First-principles data

Q: What does SevenNet-l3i5+D3(BJ) (machine-learned potential) give for Cs3RbO2 (R-3m)?
A: The G_Hill is 4.40 GPa, the VRH-averaged elastic modulus E is 11.96 GPa, the elastic stiffness constant C11 is 25.43 GPa, the elastic stiffness constant C12 is 11.99 GPa, the elastic stiffness constant C13 is 8.99 GPa and the elastic stiffness constant C33 is 18.08 GPa.

Q: What does PBEsol give for GaAl3P3As (Cm)?
A: The cell parameter a is 6.751 Å, the b lattice parameter is 3.900 Å, the unit cell dimension c is 12.94 Å, the crystallographic density Dx is 3.153 g/cm^3, the mean nearest-neighbour (NN) spacing is 2.374 Å and the mean interatomic distance between gallium and its 4 nearest neighbouring atoms is 2.375 Å.

Task: estimate the SevenNet-l3i5 (machine-learned potential) result for monoclinic MgZnSi₂P₄ (P2₁, monoclinic).
Answer: cell volume per atom 20.4 Å3/atom

Q: What does r²SCAN give for a (11-20)-oriented surface of rhombohedral InAlPSb (R3m, rhombohedral) (10.7 Å thin film)?
A: The ionization energy is 5.24 eV.

Task: estimate the PBE result for a (11-20)-oriented surface of rhombohedral Sr₂N (R-3m, rhombohedral) (9.6 Å thin film).
Answer: near-Fermi-level density of states (DOS, window half-width ≈ 0.2 eV) 0.411 states/eV per atom

Q: What does MS2 give for neutral H at an interstitial site in orthorhombic Nb₂CuAl (Pmmm, orthorhombic) (32-atom cell, μi = μi(pure element)) (remark: doubtful: it includes the strain energy of another functional's geometry)?
A: The E_form is -0.41 eV.

Task: estimate the PBE result for the (100) surface of NaSn2 (Fmmm) (11.6 Å film) (remark: doubtful).
Answer: near-Fermi-level density of states (DOS, window half-width ≈ 0.2 eV) 0.376 states/eV per atom

Q: What does AM05 give for orthorhombic HInO₂ (Pmn2₁, orthorhombic)?
A: The calculated direct gap Eg,dir is 1.997 eV.
In the lab, it shows an optical gap of 3.7 eV (at an unstated temperature, by diffuse reflectance, on a powder).

Task: estimate the PBE result for a (11-20)-oriented surface of rhombohedral In₂CS (R3m, rhombohedral) (3.8 Å thin film).
Answer: ionization energy 5.19 eV

Q: What does SCAN give for a (100)-oriented surface of tetragonal Li₂CaSiO₄ (I-42m, tetragonal) (12.6 Å thin film) (remark: doubtful: it includes the strain energy of another functional's geometry)?
A: The surface formation energy is 1.22 J m⁻².

Task: estimate the CHGNet 0.3.0 (machine-learned potential) result for hexagonal FeSe (P6₃/mmc, hexagonal).
Answer: cell volume per atom 16.0 Å3/atom
When it is measured, the volume is 17.06 Å³/atom (diffraction).

Task: estimate the PBEsol+D3(BJ) result for a (10-10)-oriented surface of trigonal InAlAs₂ (P-3m1, trigonal) (6.7 Å thin film) (remark: doubtful).
Answer: near-Fermi-level density of states (DOS, window half-width ≈ 0.2 eV) 0.406 states/eV per atom